Ca4FeO5 [R-3m, no. 166] was studied in r2SCAN+U+rVV10 (remark: the magnetic order is undecided), where its magnetic moment per atom equals 0.40 μB per atom.
Sr2FeRuO6 [P21/c, no. 14] was studied in r2SCAN+U, where its ρ equals 5.89 g/cm3 and its energy relative to competing phases equals -59 meV/atom.
NiNb2N2 [I4/mmm, no. 139] was studied in r2SCAN, where its ρ equals 8.30 g/cm3, its energy relative to competing phases equals 153 meV/atom, its cohesive energy of the solid equals 6.33 eV/atom and its DOS at EF equals 0.41 per eV per atom.
Within PBE, manganese dioxide (MnO2) [P2/m, no. 10] (compare: structure) is found to have a DFT-PBE atomic volume of 10.50 Å³ per atom, a ΔEf (PBE) of -1.647 eV/atom and a largest atom-resolved magnetic moment from GGA-PBE of 2.51 μB. Measurements on MnO2 (P42/mnm) find a volume of 9.25 Å³/atom (diffraction). Measurements on MnO2 (phase not stated) find a formation enthalpy of -519.7 kJ/mol (298 K).